We ran PBEsol on MnTe (P63/mmc) (+1% biaxial strain in the (0001) plane) (remark: doubtful) and found that its cell length c is 6.185 Å. Measurements on unstrained MnTe (NiAs type, P63/mmc) find a = 4.132, c = 6.712 Å.
We ran HSE06 on β-cristobalite SiO2 (I-42d) (+1.2% biaxial strain parallel to (100)) and found that its cell length c is 7.424 Å, its crystal density is 2.088 g/cc, its average nearest-neighbor distance is 1.609 Å, its shortest O–neighbor distance in the first coordination shell is 1.609 Å, its distance from O to its farthest first-shell neighbor is 1.611 Å and its relative change in the (100) interplanar spacing is 0.365 %. In the lab, unstrained SiO2 (hexagonal quartz-like) shows a density of 2.65 g/cm³. In the lab, unstrained SiO2 (β-cristobalite, I-42d) shows a = 5.07, c = 7.17 Å.
We ran PBEsol on La8P3NS3 (R-3m) (+1% biaxial strain in the (10-10) plane) and found that its cell length c is 20.26 Å, its crystal density is 5.456 g/cc, its average nearest-neighbor distance is 2.796 Å, its shortest S–neighbor distance in the first coordination shell is 2.925 Å, its distance from S to its farthest first-shell neighbor is 2.959 Å and its relative change in the (10-10) interplanar spacing is -0.961 %.
We ran HSE06 on Ba2Au2STeF2 (P4mm) (remark: doubtful: two programs disagree under PBEsol) and found that its cell length c is 9.409 Å.
When NaBeAs (P63/mmc) (-1% biaxial strain parallel to (10-10)) is calculated with r2SCAN, the cell length c is 8.800 Å, the crystal density is 3.227 g/cc, the average nearest-neighbor distance is 2.493 Å, the shortest As–neighbor distance in the first coordination shell is 2.190 Å, the distance from As to its farthest first-shell neighbor is 2.203 Å and the relative change in the (10-10) interplanar spacing is 0.264 %. Experiment gives unstrained NaBeAs (Ni2In type, P63/mmc) a density of 3.16 g/cm³ (directly measured density). Experiment gives unstrained NaBeAs (P63/mmc) a = 3.82, c = 8.948 Å (single crystal, powder and single-crystal diffraction).
We ran r2SCAN on Pd2CuSn4 (R-3m) (+2% biaxial strain parallel to (11-20)) and found that its cell length c is 27.76 Å, its crystal density is 8.448 g/cc, its average nearest-neighbor distance is 2.694 Å, its shortest Cu–neighbor distance in the first coordination shell is 2.638 Å, its distance from Cu to its farthest first-shell neighbor is 2.789 Å and its relative change in the (11-20) interplanar spacing is -2.465 %.
We ran HSE06+D3 on COS (R3m) (+2% biaxial strain parallel to (10-10)) and found that its cell length c is 6.002 Å, its crystal density is 1.413 g/cc, its average nearest-neighbor distance is 1.290 Å, its shortest S–neighbor distance in the first coordination shell is 1.547 Å and its distance from S to its farthest first-shell neighbor is 1.547 Å. In experiments on unstrained COS (F0_2, R3m), a = 6.21, c = 5.87 Å (below 135 K).
We ran r2SCAN on CrCoPt6 (P4mm) (remark: doubtful) and found that its cell length c is 7.769 Å.
We ran HSE06 on ordered Si0.3Ge0.7 (I-4m2) (ε_[100] = +2.4%, uniaxial) and found that its cell length c is 27.73 Å, its crystal density is 4.421 g/cc, its average nearest-neighbor distance is 2.424 Å, its shortest Si–neighbor distance in the first coordination shell is 2.381 Å, its distance from Si to its farthest first-shell neighbor is 2.434 Å and its strain averaged over the two transverse directions is -0.393 %.
When Nb9AsO25 (P4/n) (ε_[110] = +3%, uniaxial) is calculated with HSE06, the cell length c is 3.781 Å, the crystal density is 4.563 g/cc, the average nearest-neighbor distance is 1.822 Å, the shortest Nb–neighbor distance in the first coordination shell is 1.763 Å, the distance from Nb to its farthest first-shell neighbor is 2.419 Å and the strain averaged over the two transverse directions is -0.681 %.
We ran PBEsol on GdCuSi (P63/mmc) (-3% biaxial strain in the (10-10) plane) and found that its cell length c is 7.317 Å, its crystal density is 7.798 g/cc, its average nearest-neighbor distance is 2.548 Å, its shortest Cu–neighbor distance in the first coordination shell is 2.343 Å, its distance from Cu to its farthest first-shell neighbor is 2.402 Å and its relative change in the (10-10) interplanar spacing is 1.886 %.
We ran r2SCAN on NbS (P-6m2) (-1% biaxial strain parallel to (10-10)) and found that its cell length c is 3.280 Å, its crystal density is 6.719 g/cc, its average nearest-neighbor distance is 2.510 Å, its shortest Nb–neighbor distance in the first coordination shell is 2.510 Å, its distance from Nb to its farthest first-shell neighbor is 2.518 Å and its relative change in the (10-10) interplanar spacing is 0.806 %. In experiments on unstrained NbS (WC type, P-6m2), a = 3.32, c = 3.23 Å (S-poor, in equilibrium with Nb, X-ray powder diffraction).